Computed values

Formula	Space group	Case	Functional	Remark	Result	lab value
tetragonal Sn$_2$Mg$_4$Sr	P4$_2$/mnm	-	r2SCAN+rVV10	-	bulk modulus 43 GPa	-
monoclinic ScNbO$_8$Se$_2$	P2$_1$/c	-	AMSET without the carriers' screening of phonons (r2SCAN's bands fitted to HSE06's, with spin-orbit coupling)	-	share of polar phonons in the pure crystal's scattering of electrons at 900 K 93 %; ratio of the best axis's peak power factor with electrons at 900 K by AMSET to the worst axis's at that doping 6.1; peak power factor with electrons at 900 K by AMSET along the best axis 0.3 μW/(cm K²); conductivity with 10¹⁹ electrons per cm³ at 900 K by AMSET 0.00 S/cm; mobility with 10¹⁹ electrons per cm³ at 900 K by AMSET 0.0 cm²/(V s)	-
Sc3Ni4As4	Immm	-	linear response in r2SCAN	-	electron-phonon coupling λ 0.25	-
monoclinic Ti$_2$PbO$_6$	C2/m	-	r2SCAN	-	electron mass in the lightest direction 0.42 mₑ; electron mass in the heaviest direction 1.29 mₑ; electrons' distance to the next band at their edge 2.44 eV; electrons' least distance to the next band, among the states near their edge 2.27 eV; distance from the electrons' edge to the other spin's 0.00 eV; hole mass in the lightest direction 0.89 mₑ	-
barium nickelate (BaNiO₃)	P6₃cm, #185	-	r2SCAN+U	-	volume 13 Å³ per atom	BaNiO3 (P63mc): volume = 13.20 Å³/atom (diffraction)
HgZnS2	R3m	-	strained cells' levels (r2SCAN, without spin-orbit coupling)	-	holes' deformation potential 2.9 eV	-
Mg3HgTe4	I-42m	-	an independent-particle absorption spectrum (r2SCAN, shifted to G0W0's gap)	-	theoretical height of the onset of absorption above the band gap 0.02 eV; birefringence at 589 nm 0.020; refractive index at 589 nm 2.57	-
cubic AlSc$_3$O	Pm$\bar{3}$m	spin-orbit: if heavy	isotropic Eliashberg theory in r2SCAN	-	superconducting temperature by isotropic Eliashberg theory 0.5 K	-
orthorhombic TlZr$_3$S	Cmcm	-	r2SCAN, for the best-conducting or the mean polarisation	above a zero of ε1 at 1.19 eV that is too damped to count	energy of the lowest plasmon for the best-conducting or the mean polarisation 16.80 eV	-
orthorhombic AgK$_2$P	Cmcm	-	PBEsol, with the gap widened to HSE06's	-	electronic permittivity with the gap widened to HSE06's 5.8; static permittivity with the gap widened to HSE06's 11.4	-
triclinic Pd$_{13}$Ge$_2$	P$\bar{1}$	pair: Ge Pd	a learned potential, in random cells that it relaxed and DFT didn't	-	ordering energy by a learned potential, in cells that it relaxed and DFT didn't 24 meV per atom	-
cubic Pt$_6$ZrTb	Fm$\bar{3}$m	-	phonons alone in r2SCAN, at 300 K	-	mean free path of electrons at 300 K in r2SCAN 24.5 nm	-
Bi2(SO4)3	C2/c	-	HSE06	-	theoretical least direct gap 6.05 eV; theoretical band gap with spin-orbit coupling 4.83 eV; density 4.58 g/cm³; energy above competing phases -43 meV/atom	Bi2(SO4)3 (phase not stated): density = 5.08 g/cm³
orthorhombic GaZn$_3$Li	Cmcm	-	r2SCAN	-	net moment 0.0 μB per atom	-
monoclinic PSe$_2$	P2$_1$	-	HSE06	-	theoretical band gap 1.7 eV	-
monoclinic Sn$_3$S$_4$	C2/m	-	Boltzmann equation in r2SCAN+rVV10	-	share of the lattice thermal conductivity that is tunnelling between modes at 300 K by the Boltzmann equation in r2SCAN 13.65 %; ratio of the best direction's lattice thermal conductivity to the worst's at 300 K by the Boltzmann equation in r2SCAN 3.85; lattice thermal conductivity in its worst direction at 300 K by the Boltzmann equation in r2SCAN 0.57 W/(m K); mean width of the phonons, as a share of their frequency, at 300 K by the Boltzmann equation in r2SCAN 5.11 %; mean lattice thermal conductivity at 300 K by the Boltzmann equation in r2SCAN 1.33 W/(m K)	-
orthorhombic CoYO$_3$	Pnma	-	HSE06	-	highest vibration at Γ, without the longitudinal shift, in HSE06 704 cm⁻¹; scattering efficiency of the strongest Raman line above 50 cm⁻¹ in HSE06 83.1 10⁻⁹ per cm and steradian; scattering efficiency of all the Raman lines above 50 cm⁻¹, longitudinal ones aside, in HSE06 285.3 10⁻⁹ per cm and steradian; share of the strongest Raman line in the spectrum's area, in HSE06 29 %	-
orthorhombic GaY$_2$S	Cmcm	-	r2SCAN+rVV10	-	volume 22 Å³ per atom	-
hexagonal V$_3$C	P6$_3$22	(10$\bar{1}$0) slab	r2SCAN	-	surface energy 3.0 J/m²	-
Nd2CdO2Se2	P42/nmc	-	DD-r2SCANH	4f levels left out	excess of the least direct gap over the band gap by DD-r2SCANH 0.00 eV	-
monoclinic GaLaTe$_2$	P2$_1$/m	-	a photodiode's simulation (drift-diffusion, with HSE06's gap and carriers and r2SCAN+rVV10's spectrum)	for evenly absorbed light, since the calculation absorbs none	photodiode bandwidth 16.49 GHz; saturation current density 13594.7 A/cm²	-
tetragonal Ni$_4$LiO$_5$	I4/m	-	r2SCAN	-	largest atomic moment 1.49 μB; magnetisation 0.00 T; size of the spin polarisation at Fermi level 0.00 %; lead of parallel spins over the best other order -42 meV per magnetic atom	-
monoclinic Er$_2$Na$_2$B$_2$TeO$_{10}$	P2$_1$/c	gap: G0W0, wavelength: 193, period: 100, width: 30, height: 150	r2SCAN with the gap of G0W0 from r2SCAN, with independent particles	-	film's refractive index n at 193 nm 1.95; film's extinction coefficient k at 193 nm 0.00	-
hexagonal GaCaGe	P6$_3$/mmc	-	G0W0 from r2SCAN	-	lifetime of electrons at 2 eV by G0W0 10.3 fs; inelastic mean free path of electrons at 2 eV by G0W0 5.5 nm; inelastic mean free path of electrons at 5 eV by G0W0 0.9 nm; lifetime of holes at 2 eV by G0W0 9.5 fs; inelastic mean free path of holes at 2 eV by G0W0 4.42 nm	-
monoclinic NiSc$_3$Si$_3$	C2/m	-	r2SCAN	-	theoretical band gap 0.0 eV	-
YZr3N4	Pm-3m	-	r2SCAN	-	resistivity at 300 K 17 μΩ cm	-
orthorhombic ZrCuKSe$_3$	Cmcm	-	TASK	-	theoretical excess of the least direct gap over the band gap in TASK 0.00 eV	-
BiGeTe3	P-31m	-	r2SCAN+D4	-	bulk modulus 22 GPa	-
monoclinic Nb$_{12}$O$_{29}$	C2/m	-	HSE06	the magnetic order is undecided	net moment 0.0 μB per atom	-
trigonal LaGeBO$_5$	P3$_1$	-	r2SCAN	-	electronic permittivity 3.45; lowest optical vibration at Γ 87 cm⁻¹; highest vibration at Γ, with the longitudinal shift 1104 cm⁻¹	-
cubic Mn$_3$Ta	Fm$\bar{3}$m	(110) slab	r2SCAN	-	surface energy 1.9 J/m²	-
tetragonal Al$_2$SiTe	I$\bar{4}$2d	-	Boltzmann equation in r2SCAN	-	share of the lattice thermal conductivity that is tunnelling between modes at 300 K by the Boltzmann equation in r2SCAN 0.67 %; ratio of the best direction's lattice thermal conductivity to the worst's at 300 K by the Boltzmann equation in r2SCAN 1.10; lattice thermal conductivity in its worst direction at 300 K by the Boltzmann equation in r2SCAN 14.77 W/(m K); mean width of the phonons, as a share of their frequency, at 300 K by the Boltzmann equation in r2SCAN 0.67 %; mean lattice thermal conductivity at 300 K by the Boltzmann equation in r2SCAN 15.78 W/(m K)	-